Simulation summary

Calculations on C2 Ge1 Si1 (space group P-6m2, hexagonal) (biaxially strained by -0.75% in the (0001) plane) with PBE0@PBE yield a calculated band gap of 2.81 eV.
Calculations on cadmium manganese selenide (CdMnSe2) (space group Cm, monoclinic) (biaxially strained by -1.6% in the (010) plane) with GGA-PBEsol yield a lattice constant a of 7.059 Å, a lattice constant b of 4.292 Å, a lattice constant c of 6.732 Å, a density of 5.298 g/cm³, a mean distance to the nearest neighbour of 2.507 Å and a shortest distance from Se to its first shell of neighbours of 2.474 Å.
Calculations on silicon(IV) oxide (space group I41/amd, tetragonal) with non-SCC DFTB (tight binding) yield an energy relative to the P21 structure of 306.5 meV/atom.
Calculations on Ag2CuSn (space group P-6m2) (at 4 GPa) with DFT-LDA yield a calculated band gap of 0.00 eV.
With GGA-PBE, we obtain for As3 Ga4 In4 P5 (space group Cm, monoclinic) a lattice constant a of 14.30 Å, a lattice constant b of 8.213 Å, a lattice constant c of 7.145 Å, a density of 4.709 g/cm³, a mean distance to the nearest neighbour of 2.469 Å and a β of the conventional cell of 110.0 °.
Calculations on Nb1 S1 Se1 (space group P-3m1, trigonal) (in the MoSSe lattice) with GFN1-xTB (tight binding) (remark: doubtful: it relaxed to a cell whose proportions differ from the given one's by over 8%) yield a calculated band gap of 0.00 eV.
Calculations on Ge3 Si1 (space group P3m1, trigonal) with GGA-PBEsol (remark: without LO-TO splitting) yield a highest zone-center phonon frequency of 382 cm-1.
Calculations on lithium indium fluoride (LiInF4) (space group R-3m, rhombohedral) with GGA-PBE (remark: doubtful) yield a hole mass (harmonic mean over directions) of 4.342 m_e.
Calculations on Ga4 S1 Se3 (space group P3m1, trigonal) with HSE06@PBE yield a calculated band gap of 1.87 eV.
Calculations on Ga1 In3 S1 Se3 (space group P3m1, trigonal) (biaxially strained by +2.4% in the (0001) plane) with vdW-DF-cx yield an energy relative to the unstrained cell of 7.235 meV/atom and a mean in-plane stress, positive in tension of 1.650 GPa.
With r2SCAN+rVV10, we obtain for niobium molybdenum sulfide (NbMoS4) (space group P2/m, monoclinic) a density of states within about 0.2 eV of the Fermi level of 0.499 states/eV per atom.
Calculations on Ge2 Ni3 Pt1 Si2 (space group Pm, monoclinic) (+1.5% (001) biaxial strain, out-of-plane dimension fixed) with GGA-PBE yield a density of states within about 0.2 eV of the Fermi level of 0.313 states/eV per atom, an energy relative to the unstrained cell of 6.421 meV/atom and a mean in-plane stress, positive in tension of 4.808 GPa.
With PET-OMAD-S (machine-learned potential), we obtain for yttrium scandium aluminum nitride (YScAl2N4) (space group Pmm2, orthorhombic) (uniaxial strain ∥ [100]: -4.5%, transverse dimensions constant) an energy relative to the unstrained cell of 33.49 meV/atom and a uniaxial stress, positive in tension of -23.38 GPa.
As measured, Cu3SbS4 (I-42m) has a formation enthalpy of -248 kJ/mol (powder, 298 K, EMF). With LAK, we obtain for Cu3SbS4 (space group I-43m) a formation energy of 0.14 eV/atom.
With GGA-PBEsol, we obtain for barium copper lead oxide (BaCuPbO4) (space group I4mm, tetragonal) (biaxially strained by +2.25% in the (100) plane) (remark: doubtful) a strain normal to the (100) plane of -1.497 %.
Calculations on MnS2 (space group Fd-3m) with HSE yield a net magnetic moment of 1.00 μB/atom.